First-principles data

Mg3Zn2CdSe6 (space group P31m, trigonal) | PBEsol | density 4.339 g/cm³ | mean distance to the nearest neighbour 2.500 Å | lattice constant a 7.186 Å | lattice constant c 6.761 Å | mean distance from the Se site to its 4 nearest neighbours 2.541 Å
Ba2La2MnO6 (space group I4/mmm, tetragonal) | PBEsol | density 6.464 g/cm³ | mean distance to the nearest neighbour 2.262 Å | lattice constant a 3.779 Å | lattice constant c 25.31 Å | mean distance from the La site to its 2 nearest neighbours 2.333 Å
PbFe2ZrO6 (space group R3, rhombohedral) | PBE | density 6.840 g/cm³ | mean distance to the nearest neighbour 2.029 Å | lattice constant a 5.456 Å | lattice constant c 14.30 Å | mean distance from the Pb site to its 3 nearest neighbours 2.477 Å
Pd2InAl3 (space group Fmm2, orthorhombic) | PBEsol | density 6.695 g/cm³ | mean distance to the nearest neighbour 2.629 Å | lattice constant a 5.406 Å | lattice constant b 8.877 Å | lattice constant c 8.447 Å | mean distance from the Pd site to its 10 nearest neighbours 2.671 Å
vacancy-ordered double perovskite Rb2SnBr6, biaxially strained by +1.5% in the (110) plane | PBEsol | density 4.169 g/cm³ | mean distance to the nearest neighbour 2.865 Å | shortest distance from Rb to its first shell of neighbours 3.725 Å | longest distance from Rb to its first shell of neighbours 3.814 Å | strain normal to the (110) plane -0.884 %
Ga4AlSb5 (space group I-4, tetragonal) | PBEsol | density 5.286 g/cm³ | mean distance to the nearest neighbour 2.650 Å | lattice constant a 9.686 Å | lattice constant c 6.126 Å | mean distance from the Sb site to its 4 nearest neighbours 2.653 Å
HfSiTe (space group P4/nmm, tetragonal) | PBE+D3(BJ) | density 8.914 g/cm³ | mean distance to the nearest neighbour 2.746 Å | lattice constant a 3.648 Å | lattice constant c 9.357 Å | mean distance from the Hf site to its 8 nearest neighbours 2.829 Å; vs experimental value: density = 8.47 g/cm³ (calculated from lattice parameters), a = 3.67, c = 9.73 Å
GeZr2TiO8 (space group C2/m, monoclinic) | PBEsol | density 5.272 g/cm³ | mean distance to the nearest neighbour 1.951 Å | lattice constant a 9.355 Å | lattice constant b 6.199 Å | lattice constant c 4.682 Å | β of the conventional cell 90.89 °
Bi2O3 (space group Fd-3m, cubic) | r2SCAN+D3(BJ) | density 8.848 g/cm³ | mean distance to the nearest neighbour 2.117 Å | mean distance from the Bi site to its 3 nearest neighbours 2.117 Å; vs experimental value: Bi2O3 (P21/c): density = 9.33 g/cm³ (296.45 K)
MgAl2HfO6 (space group P4/mmm, tetragonal) | r2SCAN | density 6.204 g/cm³ | mean distance to the nearest neighbour 1.948 Å | lattice constant a 3.595 Å | lattice constant c 7.306 Å | mean distance from the Mg site to its 12 nearest neighbours 2.651 Å
HfTa2MoC4 (space group R3m) | PBEsol | density 12.89 g/cm³ | mean distance to the nearest neighbour 2.215 Å | lattice constant a 3.148 Å | lattice constant c 30.82 Å | mean distance from the Mo site to its 6 nearest neighbours 2.197 Å
wurtzite InSb (space group P63mc, hexagonal) | LDA | density 5.867 g/cm³ | mean distance to the nearest neighbour 2.789 Å | lattice constant a 4.545 Å | lattice constant c 7.484 Å | mean distance from the Sb site to its 4 nearest neighbours 2.791 Å; vs experimental value: InSb (P63mc): a = 4.571, c = 7.522 Å (nanostructure, X-ray diffraction); InSb (zincblende, F-43m): density = 5.74 g/cm³ (solid at the melting point)